| Compound | Symmetry | System | expt. | Method | Result |
|---|---|---|---|---|---|
| Ga1 Ge1 P1 Si1 | R3m | - | - | DFT-r2SCAN | net magnetization 0.00 μ_B/atom |
| K2Cd3Tl | R-3m | - | - | DFT-r2SCAN | photon-energy span of the hyperbolic band 0.00 eV; C* 3; lightness L* 89; color coordinate a* -1; b* 3; lowest plasma energy Ep over electric-field directions 4.07 eV |
| AgC2O2 | C2/m | - | - | r²SCAN+rVV10 | volume per atom 12.1 Å³ per atom |
| Ge1 H4 I3 N1 | R3m | - | - | rev-vdW-DF2 | ΔHf -0.36 eV/atom |
| Rh3Tl2S2 | R-3m | - | - | DFT-r2SCAN | D_calc 9.87 g/cm3; energy relative to competing phases -53 meV atom⁻¹; cohesive energy per atom 4.18 eV/atom; electronic density of states at the Fermi level N(EF) 0.58 per eV per atom |
| Ag2ThF6 | P-62m | wavelength: 1064 | - | crystal optics for second-harmonic generation (r²SCAN's bands, shifted to HSE06's gap) | birefringence value (Δn) at λ = 1064 nm 0.007; short-wavelength phase-matching limit of the SHG output 891 nm |
| rubidium rhodium phosphide (RbRhP) | P4/nmm | - | - | DFT-r2SCAN | plasma energy ħω_p (r2SCAN) 3.07 eV; r2SCAN resistivity of a square wire of width 8 nm at 300 K 32.3 μΩ cm; phonon-limited resistivity at 77 K from the Ziman formula (r2SCAN) 3.12 μΩ cm; phonon-limited (1/ρ)(dρ/dT) at T = 300 K from r2SCAN 0.38 % per K; τ_Drude (300 K, r2SCAN) 21.8 fs; resistivity anisotropy ρ_max/ρ_min 16.64 |
| Th-Ni-Zn compound ThNi₂Zn₃ | P6/mmm | - | - | DFT-r2SCAN | ΔHf -0.39 eV/atom |
| NaLuSeS | R3m | - | - | DFT-r2SCAN | volume per atom 23.0 Å³ per atom |
| Al5 As3 Sb2 | I-4m2 | - | - | DFT-r2SCAN | ΔHf -0.45 eV/atom |
| rubidium strontium chloride (Rb₂SrCl₄) | I4/mmm | - | - | DFT-HSE06 | computed E_gap 5.94 eV |
| CdH (cadmium monohydride) | F-43m | - | - | DFT-r2SCAN | ΔHf 0.52 eV/atom |
| PON (phosphorus oxynitride) | P2₁2₁2₁ | - | PON (alloy, I-42d): formation enthalpy -371.7 kJ/mol, or -1.284 eV/atom (298 K, high-temperature solution calorimetry in sodium molybdate melt) | DFT-HSE06 | ΔHf -1.20 eV/atom |
| Cd2 I1 P1 | P-4m2 | - | - | r²SCAN+rVV10 | net magnetization 0.00 μ_B/atom |
| ScNiGa5 | P4/mmm | - | - | DFT-r2SCAN | flat-surface absorptance averaged over the solar spectrum 37 %; −ε1/ε2 at 800 nm 0.00; reflectance R at λ = 800 nm 58 %; luminous transmittance in daylight (10 nm film) 14 % |
| silver barium tin selenide (Ag₂BaSnSe₄) | I222 | - | volume 27.81 Å³/atom (298 K, diffraction) | r²SCAN+rVV10 | volume per atom 27.8 Å³ per atom |
| potassium titanium phosphide (K₂TiP₂) | Ibam | - | - | r²SCAN+rVV10 | net magnetization 0.00 μ_B/atom |
| Pd-In-Ga compound Pd₅In₄Ga | P4/mmm | wavelength: 800, thickness: 10 | - | DFT-r2SCAN | b* 4; C* 5; flat-surface absorptance averaged over the solar spectrum 30 %; luminous transmittance in daylight (10 nm film) 44 %; photon-energy span of the hyperbolic band 0.00 eV; polarization contrast in reflectance at 800 nm 2 points |
| InBi | P4/nmm | - | volume 29.88 Å³/atom (diffraction) | vdW-DF3-opt2 | volume per atom 30.3 Å³ per atom |
| Al1 Cs1 Ge1 Te3 | Cmcm | - | - | r²SCAN+rVV10 | ΔHf -0.65 eV/atom |
| InGa2Si3S3 | C2/m | - | - | DFT-r2SCAN | net magnetization 0.00 μ_B/atom |
| PbSnF₄ (lead tin fluoride) | P2/c | - | - | r²SCAN, of the electrons alone, at long wavelengths | birefringence Δn 0.055; refractive index n 1.888 |
| barium calcium niobium oxide (BaCaNb₄O₈) | P2₁/m | - | - | DFT-r2SCAN | volume per atom 13.4 Å³ per atom |
| defect chalcopyrite zinc gallium selenide | I-4 | - | band gap 2.2 eV (defect chalcopyrite, 298 K, approximate) | DFT-HSE06 | computed minimum direct band gap 2.57 eV |
| C54-titanium disilicide | - | - | plasma energy 4.2 eV (Drude fit to optical constants) | DFT-r2SCAN | phonon-limited resistivity at 300 K along the most conductive direction (r2SCAN) 10.35 μΩ cm; resistivity anisotropy ρ_max/ρ_min (r2SCAN) 1.13; resistivity due to phonon scattering at 77 K, calculated with Ziman's formula 0.73 μΩ cm; phonon-limited (1/ρ)(dρ/dT) at T = 300 K from r2SCAN 0.42 % per K; τ_Drude (300 K, r2SCAN) 15.5 fs; plasma energy ħω_p (r2SCAN) 5.32 eV |
| F4 Na1 Se1 Ta1 | Pm | - | - | r²SCAN+rVV10 | D_calc 4.84 g/cm3; cohesive energy per atom 5.05 eV/atom |
| Ca-Pd-Ga compound Ca₃PdGa₅ | P-62m | - | - | DFT-r2SCAN | flat-surface absorptance averaged over the solar spectrum 36 %; −ε1/ε2 at 633 nm 0.29; reflectance R at λ = 633 nm 62 %; luminous transmittance in daylight (10 nm film) 30 %; polarization contrast in reflectance at 633 nm 2 points; avg. imaginary dielectric constant from band-to-band transitions (800–2500 nm) 20.2 |
| GdH2 | Fm-3m | - | formation enthalpy -46.9 kcal/mol (from dissociation pressures) | DFT-r2SCAN | ΔHf -0.74 eV/atom |
| cesium sodium lithium antimonide (Cs₃Na₂LiSb₂) | P6₃/mmc | - | - | DFT-r2SCAN | volume per atom 41.5 Å³ per atom |
| rock-salt SrO | Fm-3m | - | smallest direct gap 5.79 eV (NaCl type, single crystal, 2 K, direct gap at X point), density 5.009 g/cm³ (rock salt, polycrystal) | DFT-HSE06 | computed minimum direct band gap 4.88 eV; D_calc 5.03 g/cm3; energy relative to competing phases -777 meV atom⁻¹ |
| Ti-Ga compound Ti₃Ga | I4/mmm | - | - | DFT-r2SCAN | net magnetization 0.00 μ_B/atom |
| cesium silver gallium telluride (Cs₄AgGaTe₄) | I222 | - | - | DFT-HSE06 | computed minimum direct band gap 2.55 eV |